Simulation summary

Crystal	Space group	Case	Theory	Remark	Highest-frequency Γ mode without LO–TO splitting [cm⁻¹]	lab value
ordered Ga0.8Al0.2P	I-4	-	PET-OMat-S (machine-learned potential)	without LO-TO splitting	420	-
ordered Hg0.5Zn0.5S	R3m	under 4 GPa	PBE	without LO-TO splitting	335	-
CdSbS2Br	C2/m	-	r²SCAN	without LO-TO splitting	325	-
orthorhombic LiMgN	-	-	PET-OMAD-S (machine-learned potential)	without LO-TO splitting	608	-
In2SeS	P21/m	-	PET-OMAD-S+D3(BJ) (machine-learned potential)	without LO-TO splitting	293	-
Ca3HgO4	P4/mmm	-	SevenNet-l3i5 (machine-learned potential)	without LO-TO splitting	488	-
zinc-blende GaN	F-43m	-	PBE	without LO-TO splitting	513	highest zone-centre phonon 552 cm⁻¹
InGa5P6	Cm	-	GFN1-xTB (tight binding)	without LO-TO splitting	351	-
CdAs2O6	P-31m	-	PET-OMat-S (machine-learned potential)	without LO-TO splitting	704	-
Be3HgO4	I-42m	-	r2SCAN+rVV10	without LO-TO splitting	706	-
NaBiO2	R-3m	-	SevenNet-0 (machine-learned potential)	without LO-TO splitting	392	-
CdHgZnTe3	P3m1	-	PET-OMat-S (machine-learned potential)	without LO-TO splitting	166	-
HfZrTi2Se8	C222	-	PBEsol	without LO-TO splitting	266	-
MoNbCN	P4/mmm	-	PET-OMat-S (machine-learned potential)	without LO-TO splitting	499	-
ordered W0.5Mo0.5	Cmmm	-1.5% (001) biaxial strain	EAM (force field)	without LO-TO splitting	267	-
InTi2S4I	P4/mmm	-	SevenNet-l3i5 (machine-learned potential)	without LO-TO splitting	304	-
SrGe2Si2	P-3m1	-	r²SCAN	without LO-TO splitting	330	-
tetradymite-type Sb2SeTe2	-	-1.6% (0001) biaxial strain	PET-OMAD-S+D3(BJ) (machine-learned potential)	without LO-TO splitting	182	unstrained Sb2SeTe2 (rhombohedral tetradymite-type, R-3m): highest zone-centre phonon 168 cm⁻¹ (300 K, polarised micro-Raman)
rock-salt TiN	-	-	RPBE	without LO-TO splitting	487	-
PbRu2TiO6	R3	-	CHGNet 0.3.0 (machine-learned potential)	without LO-TO splitting	482	-
AgAuS	Cmcm	-	optB88-vdW	doubtful: it relaxed to a cell whose proportions differ from the given one's by over 8%; without LO-TO splitting	258	-
K2CuAsCl6	Fm-3m	-	PBEsol	without LO-TO splitting	289	-
Ag2PdO2	Immm	under 4 GPa	PET-OMat-S (machine-learned potential)	without LO-TO splitting	470	-
InGa2As3	I-4m2	+0.8% (001) biaxial strain	GFN1-xTB (tight binding)	without LO-TO splitting	234	-
WMoS2Se2	P-6m2	+3.6% (0001) biaxial strain, out-of-plane dimension fixed	GFN1-xTB (tight binding)	doubtful: it relaxed to a cell whose proportions differ from the given one's by over 8%; without LO-TO splitting	377	-
InScO3	R3c	-	MACE-MPA-0 (machine-learned potential)	without LO-TO splitting	606	-
BaAlSiH	P3m1	-1.6% biaxial strain in the (0001) plane	PBEsol	without LO-TO splitting	1240	-
Ti2CSn MAX phase	-	+1.6% (0001) biaxial strain	r²SCAN	without LO-TO splitting	585	-
TaVS5	I4mm	-	SevenNet-l3i5 (machine-learned potential)	without LO-TO splitting	486	-
Cd2Ga2O5	P-3m1	under 6 GPa	LDA	without LO-TO splitting	560	-
CuCd	Fd-3m	-	PBEsol	without LO-TO splitting	170	-
TaMoS4	P-6m2	-0.5% (0001) biaxial strain	PBE+D3(BJ)	without LO-TO splitting	450	-